BaV2TeO8 (P21/c): calculated and measured properties

Volume
- measured: 15.06 Å³/atom (293 K, diffraction)
- calculated, r2SCAN: 15.06 Å³/atom